First-principles data

Calculations on the (11-20) As2Ga3P surface (space group P3m1) (9.9 Å thick layer) with r²SCAN+D3(BJ) (remark: doubtful: it includes the strain energy of another functional's geometry) yield a surface formation energy of 0.9 J m⁻².
Calculations on Pt3Se5Te (space group P3m1) with DFT (PBEsol) (remark: doubtful: it includes the strain energy of another functional's geometry) yield a ΔHf of -0.4 eV atom⁻¹.
Calculations on MnNiF4 (space group Cmmm) with r2SCAN meta-GGA yield a largest atomic spin magnetic moment of 4.150 μ_B.
With DFT (PBE), we obtain for substitutional Zr on the Nb site (Zr_Nb) in γ′-Co3Nb (1 of 8 replaced) a density of states N(E) averaged over approximately EF ± 0.4 eV of 1.054 states/eV per atom.
With PBE0, we obtain for the (11-20) AlInN4Sc2 surface (space group R-3m) (4.7 Å thick layer) an ionisation energy of 4.5 eV.
With HSE06@PBE, we obtain for substitutional N on the O site (N_O) (4-fold site) in M'-O4TaY (space group P2/c) (12.5% N doping) a calculated largest eigenvalue gap in the neighborhood of the Fermi level of 2.557 eV, a calculated ε(lowest unoccupied) − ε(highest occupied) of 1.462 eV, a total magnetic moment per cell of 1 μ_B and a largest atomic spin magnetic moment of 0.227 μ_B. Measurements on O4TaY (P2/c) find an optical gap of 5.1 eV (at an unstated temperature, from absorption and luminescence, on a powder).
Calculations on the (0 0 1) C3HfTa2 surface (space group Immm) (9.6 Å thick layer) with DFT (PBE) yield a ⟨dNN⟩ of 2.212 Å, a vertical distance between the film's topmost and bottommost nuclei of 8.091 Å and a minimum interatomic distance of 2.126 Å.
With DFT (PBE), we obtain for a substitutional N atom (N_Ge) in Ge (6.25% N doping) (remark: doubtful) a total magnetic moment per cell of 0.260 μ_B and a largest atomic spin magnetic moment of 0.031 μ_B.
Calculations on the (11-20) surface of PtCoO2 (space group R-3m) (7.1 Å film) with rev-vdW-DF2 yield a WF of 4.8 eV.
Calculations on a 2D slab of Cl2Zn (space group P42/nmc) (number of layers: 3) with vdW-DF-cx yield an energy of cleavage of 0.3 J m⁻².
With PW91+SOC, we obtain for the (0 1 0) ordered Zr0.5Ti0.5Si surface (space group P21/m) (7.4 Å thick layer) a density of states N(E) averaged over approximately EF ± 0.2 eV of 0.608 states/eV per atom.
Calculations on the (11-20) ordered Sn0.25Ge0.75 surface (space group R3m) (4.2 Å thick hydrogen-passivated film) with DFT (PBEsol) yield an E_surf with the bulk solid and H2 molecules as reference states of 0.351 J m⁻².
Calculations on the (1 0 0) orthorhombic PtSi surface (5.6 Å thick layer) with optB88-vdW yield a density of states N(E) averaged over approximately EF ± 0.2 eV of 0.548 states/eV per atom.
With DFT (PBEsol), we obtain for tetragonal O3SrTi (space group I4/mcm) a unit cell dimension a of 5.496 Å and a c lattice constant of 7.815 Å. In experiments on it, a = 5.507, c = 7.796 Å (50 K).
With DFT (PBE), we obtain for the (1 0 0) HfNi2Si2 surface (space group I4/mmm) (3.7 Å thick layer) (remark: doubtful: it includes the strain energy of another functional's geometry) a surface formation energy of 2.1 J m⁻².
Calculations on the (1 0 0) Ag2S surface (space group Cmcm) (9.2 Å thick layer) with DFT-LDA (remark: doubtful: it includes the strain energy of another functional's geometry) yield a surface formation energy of 0.4 J m⁻².